SnGeS2Se2 in C2/m was studied in GLLB-SC, where its computed band gap E_g equals 0.7 eV.
Within HSE06@PBE, the alpha-PbF2 (001) surface (d_slab = 3.9 Å) is found to have a computed band gap E_g of 5.7 eV. In the lab, bulk PbF2 (phase not stated) shows a band gap of 5.8 eV (300 K).
the zincblende Si0.5Ge0.5 (110) surface in F-43m (H-terminated 5.9 Å slab) was studied in HSEsol, where its computed band gap E_g equals 2.1 eV. Measurements on Si0.5Ge0.5 (alloy, amorphous) find an optical gap of 1.43 eV (film, hydrogenated a-Si,Ge:H, about 50 at.% Ge, magnetron sputtered, Tauc plot).
Within rSCAN, CsPbICl2 in P4/mmm is found to have a computed band gap E_g of 1.8 eV.
Na2HF in P4/mmm was studied in r2SCAN+D3(BJ), where its computed band gap E_g equals 4.3 eV.
the CdBaSbF (100) surface in P4/nmm (d_slab = 4.6 Å) was studied in HSE06@PBE, where its computed band gap E_g equals 1.2 eV.
The (100) surface of ThRh2Si2 in I4/mmm (4.1 Å film) was studied in r2SCAN meta-GGA, where its computed band gap E_g equals 0.0 eV.
Within DFT (PBEsol), the MgS2 (11-20) surface in R-3m (d_slab = 3.9 Å) is found to have a computed band gap E_g of 1.7 eV.
The (100) surface of CaHfO2Te in I4mm (3.8 Å film) was studied in HSEsol, where its computed band gap E_g equals 2.4 eV.
The (110) surface of zinc-blende AlP in F-43m (9.7 Å film) was studied in DFT (PBE), where its computed band gap E_g equals 1.0 eV. In the lab, bulk AlP (zincblende, F-43m) shows a band gap of 2.45 eV (298 K, indirect).
The (010) surface of TlTaS3 in Pnma (3.5 Å film) was studied in HSE06@PBE, where its computed band gap E_g equals 2.4 eV. When bulk TlTaS3 (Pnma) is measured, the optical gap is 0.78 eV (at an unstated temperature).
Within HSE06@PBE, the (0001) surface of β-Ge3N4 in P63/m (6.2 Å film) is found to have a computed band gap E_g of 2.2 eV.